NiPt7Sn8 in P-3m1
functional: r2SCAN
atomic volume: 19.9 Å³/atom

CsVN2 in Fd-3m
functional: optB86b-vdW
atomic volume: 18.2 Å³/atom

Ti3Fe5RuSiGe2 in Cm, No. 8
functional: r2SCAN
atomic volume: 12.0 Å³/atom

HgCN2 in C2/m, No. 12
functional: PBEsol
atomic volume: 13.9 Å³/atom
expt.: HgCN2 (P21/c): volume 15.25 Å³/atom (diffraction)

SrCaScAgTe4 in P2/m, No. 10
functional: optB88-vdW
atomic volume: 30.8 Å³/atom

Hf2NiGe2 in C2/m, No. 12
functional: MACE-MPA-0 (machine-learned potential)
atomic volume: 16.7 Å³/atom

TiNi2Si2 in P4/nmm
functional: MACE-MPA-0 (machine-learned potential)
atomic volume: 13.3 Å³/atom

CaAg2S2 in P-3m1
functional: PBEsol
atomic volume: 19.8 Å³/atom

MgCd5Hg2Se8 in Cm, No. 8
functional: HSE06
atomic volume: 28.8 Å³/atom

SrInN in P4/nmm
functional: PBEsol
atomic volume: 20.3 Å³/atom

Nb3VO10 in P1, No. 1
functional: SevenNet-0+D3(BJ) (machine-learned potential)
atomic volume: 11.9 Å³/atom

PtSn2Nb2S10 in Cm
functional: r²SCAN+D3(BJ)
atomic volume: 21.8 Å³/atom

FrLi2AgS2 in C2/m, No. 12
functional: rSCAN
atomic volume: 33.1 Å³/atom

HfZrO4 in I41/a, No. 88
functional: M06-SX
atomic volume: 11.2 Å³/atom

Cu2HgSnS4 in I-42m, No. 121
functional: HSE06
atomic volume: 21.6 Å³/atom

Co3CuAl4 in P2/m, No. 10
functional: r2SCAN
atomic volume: 11.9 Å³/atom

Mn2Cr3WB8 in C2
functional: PET-OMat-S (machine-learned potential)
atomic volume: 8.4 Å³/atom

GaP in P42/mnm
functional: r2SCAN
atomic volume: 21.3 Å³/atom
expt.: GaP (F-43m): volume 20.24 Å³/atom (diffraction)

HfZr2C3 in P-3m1, No. 164
functional: r2SCAN
atomic volume: 12.9 Å³/atom

CrB-type ScSi in Cmcm
functional: PBEsol
atomic volume: 17.6 Å³/atom

alpha-Nb2C in Pnma, No. 62
functional: r2SCAN
atomic volume: 14.1 Å³/atom

Cd4SeTe3 in Amm2, No. 38
functional: HSE06
atomic volume: 33.7 Å³/atom

Ti3Mo3Ge2Si in P-62m
functional: SevenNet-l3i5 (machine-learned potential)
atomic volume: 15.5 Å³/atom

RuPd2Ni3GeSi2 in Amm2, No. 38
functional: OFR2
atomic volume: 12.5 Å³/atom

LaPdPt3Al3 in P2/m, No. 10
functional: PBEsol
atomic volume: 17.4 Å³/atom

FeCo3Pt2Ni6 in Immm, No. 71
functional: PBEsol
atomic volume: 11.4 Å³/atom

CdZn2HgSe4 in I-4, No. 82
functional: PET-OMat-S (machine-learned potential)
atomic volume: 26.8 Å³/atom

BiSb7O12 in P1, No. 1
functional: PBEsol
atomic volume: 15.8 Å³/atom

L12 YbIn3
functional: PBEsol
atomic volume: 23.7 Å³/atom
expt.: volume 24.51 Å³/atom (diffraction)

Cu2Co8Ni in C2/m, No. 12
functional: HSE06
remark: doubtful: the cell isn't fully relaxed
atomic volume: 11.9 Å³/atom

TiTaNb3 in C2/m, No. 12
functional: PBEsol
atomic volume: 17.3 Å³/atom

CdSnAsSb in Cc
functional: r²SCAN+D3(BJ)-ATM
atomic volume: 31.1 Å³/atom